formula  symmetry  theory  remark  result  experiment
ferroelectric lithium tantalate  -  rev-vdW-DF2  -  lattice parameter a 5.154 Å; lattice parameter c 13.848 Å  a = 5.154, c = 13.784 Å (rhombohedral R3c)
In3Gd  No. 221  vdW-DF2  -  lattice parameter a 4.855 Å  a = 4.61 Å (AuCu3 type, X-ray diffraction)
B2 RhHf  -  DFT (PBE)  -  lattice parameter a 3.271 Å  a = 3.227 Å (CsCl type, X-ray diffraction)
tetragonal Pb2CsBr5  -  RPBE  -  lattice parameter a 8.956 Å; lattice parameter c 17.047 Å  a = 8.493, c = 15.179 Å (layered tetragonal, single crystal, 300 K, single-crystal XRD)
Bi4GeTe7  No. 164  BEEF-vdW  -  lattice parameter a 4.452 Å; lattice parameter c 25.153 Å  a = 4.351 Å (trigonal)
A15 AuNb3  -  r2SCAN meta-GGA  -  lattice parameter a 5.217 Å  a = 5.203 Å (W3O type (cP8), polycrystal, X-ray diffraction)
SrSn2Se4  Fdd2  r2SCAN+rVV10  it relaxed far from the starting structure  lattice parameter a 21.085 Å; cell length b 21.079 Å; lattice parameter c 15.098 Å  a = 21.892, b = 21.893, c = 13.547 Å (293 K, diffraction, on the paper's own axes)
α-phosphorus sesquisulfide  -  OFR2  -  lattice parameter a 10.454 Å; cell length b 9.604 Å; lattice parameter c 13.921 Å  a = 10.456, b = 9.548, c = 13.625 Å (diffraction, on the paper's own axes)
SmNaP2S6  No. 14  r2SCAN+rVV10  -  lattice parameter a 11.541 Å; cell length b 7.304 Å; lattice parameter c 11.045 Å; β 111.41 deg  -
thallium bismuth telluride  No. 166  OFR2  -  lattice parameter a 4.503 Å; lattice parameter c 23.357 Å  a = 4.509, c = 23.13 Å (F5_1)
uranium trisilicide  No. 221  revTPSS  -  lattice parameter a 3.976 Å  a = 4.035 Å (Cu3Au type)
fluorite-type CoSi2  Fm-3m  HSEsol  -  lattice parameter a 5.266 Å  a = 5.356 Å (CaF2 structure, 298 K)
aluminum tungstate  No. 60  DFT (PBEsol)  -  lattice parameter a 12.676 Å; cell length b 9.092 Å; lattice parameter c 9.182 Å  -
rock-salt scandium mononitride  No. 225  vdW-DF3-opt2  -  lattice parameter a 4.482 Å  a = 4.44 Å (diffraction)
AlB2-type CrB2  P6/mmm  r2SCAN+D4  -  lattice parameter a 2.955 Å; lattice parameter c 3.062 Å  a = 2.972, c = 3.069 Å (polycrystal, X-ray diffraction)
CsAg5Te3  P42/mnm  revPBE  -  lattice parameter a 15.167 Å; lattice parameter c 4.740 Å  a = 14.672, c = 4.601 Å (diffraction)